DFT results

[PBEsol+D3(BJ)] alpha-HgI2 (space group P42/nmc): electron effective mass = 0.15 m₀ [experimental value: HgI2 (phase not stated): electron mass 0.36 m_e (in the basal plane, polaron mass, at 5 K or lower, cyclotron resonance)]
[r2SCAN+SOC] YSc2InN4 (space group I-4m2) (remark: doubtful: it includes the strain energy of another functional's geometry): E_form = -1.51 eV per atom
[HSE06@PBE] Hf₂SnSiO₈ (space group I4̄m2), (110) biaxial strain, ε = -3%: theoretical electronic band gap = 5.66 eV
[PBEsol] cubic perovskite barium zirconate, under uniaxial strain of +2.4% in the [111] direction: theoretical direct gap E_g,dir = 3.189 eV [experimental value: unstrained BaZrO3 (cubic perovskite, Pm-3m): smallest direct gap 4.86 eV (UV-visible transmittance)]
[r2SCAN+rVV10] NaGaS2 (space group P-6m2), on the lattice of InGaS2: density of electronic states g(E) within roughly 0.2 eV on either side of the Fermi level = 0.628 states/eV per atom
[PBE] TaVMo (space group P3m1): cell volume per atom = 15.9 Å³ per atom
[PBE] CaMg₂As₂ (space group P3̄m1): elastic tensor component C33 = 85.76 GPa, elastic tensor component C44 = 38.26 GPa, isotropic Poisson ratio (VRH) = 0.211, polycrystalline longitudinal elastic wave velocity v_l = 5.418 km/s, transverse acoustic velocity v_T in polycrystalline form = 3.278 km/s, θ_D from elastic constants = 375.4 K
[PBE] HfTaZr2Si4 (space group Pmmm), on the lattice of HfTaV2Si4: average nearest-neighbor distance = 2.577 angstrom, mean bond length between the Zr site and its 12 nearest neighbours = 2.790 angstrom
[AM05] TaNbN₂ (space group P3m1): density of electronic states g(E) within roughly 0.4 eV on either side of the Fermi level = 0.193 states/eV per atom
[PET-OMAD-S (machine-learned potential)] HfNbCN (space group P4/mmm): elastic tensor component C44 = 120.2 GPa, isotropic Poisson ratio (VRH) = 0.256, polycrystalline longitudinal elastic wave velocity v_l = 6.554 km/s, transverse acoustic velocity v_T in polycrystalline form = 3.754 km/s, θ_D from elastic constants = 553.4 K
[mBJ] CaCoF₄ (space group Cmmm): net spin moment = 0.50 μ_B/atom
[WC] TaWCrC (space group P3̄m1), P3̄m1-type order, 17% pairs of dissimilar atoms: theoretical electronic band gap = 0.00 eV
[vdW-DF-cx] Ag3CuCo2Sn2 (space group Pm), on the lattice of Ag3CuPd2Sn2: density of electronic states g(E) within roughly 0.2 eV on either side of the Fermi level = 0.845 states/eV per atom, spin polarization around the Fermi energy = -42.85 %, largest single-site spin moment (m_max) = 1.036 Bohr magnetons
[LDA+U] NaGdO₂ (space group I4₁/amd), (001) biaxial strain, ε = +1%: largest single-site spin moment (m_max) = 6.861 Bohr magnetons
[rVV10] MnCoNiSi (space group F4̄3m): density of electronic states g(E) within roughly 0.2 eV on either side of the Fermi level = 0.959 states/eV per atom, Fermi velocity averaged over the Fermi surface = 2.802 10⁵ m/s, spin polarization around the Fermi energy = -46.70 %, largest single-site spin moment (m_max) = 3.125 Bohr magnetons
[SevenNet-l3i5 (machine-learned potential)] LaLuO3 (space group P3m1): elastic tensor component C11 = 191.5 GPa, elastic tensor component C12 = 141.0 GPa, elastic tensor component C13 = 75.88 GPa, elastic tensor component C33 = 139.9 GPa, elastic tensor component C44 = 56.06 GPa
[PBE] BaGa₂As₂ (space group P2₁/c): minimum distance from As to its nearest neighbors = 2.554 angstrom, distance from As to its farthest first-shell neighbor = 2.610 angstrom
[PBE+D3] Ag₂CdGeO₄ (space group P3̄m1): density of electronic states g(E) within roughly 0.2 eV on either side of the Fermi level = 0.337 states/eV per atom
[PBE+D3(BJ)] TaVSe₅ (space group Pm), pressure: 3 GPa: cell length a = 6.115 angstrom, b = 3.511 angstrom, unit-cell edge length c = 7.489 angstrom, volumetric mass density = 6.583 g/cm³, average nearest-neighbor distance = 2.398 angstrom, minimum distance from Ta to its nearest neighbors = 2.445 angstrom
[PBE+D3(BJ)] 3R-niobium diselenide, (0001) biaxial strain, ε = -1.5%: density of electronic states g(E) within roughly 0.2 eV on either side of the Fermi level = 0.834 states/eV per atom, Fermi velocity averaged over the Fermi surface = 2.667 10⁵ m/s, elastic strain energy = 6.347 meV/atom, mean in-plane normal stress in the tension-positive convention = -2.998 GPa
[rev-vdW-DF2] H₂SeO₃ (space group P1): cell volume per atom = 10.9 Å³ per atom
[PBE] B₃N₂Sb (space group Imm2), at the lattice parameters of B₃N₂As: density of electronic states g(E) within roughly 0.2 eV on either side of the Fermi level = 0.116 states/eV per atom
[r2SCAN] Si₂CGe (space group P3m1), (112̄0) biaxial strain, ε = +1.6%: density of electronic states g(E) within roughly 0.2 eV on either side of the Fermi level = 0.158 states/eV per atom
[PBE] wurtzite AlAs (space group P63mc) (remark: without LO-TO splitting): top zone-centre optical mode = 349 cm-1 [experimental value: AlAs (zinc blende, F-43m): highest zone-centre phonon 363 cm⁻¹ (Raman)]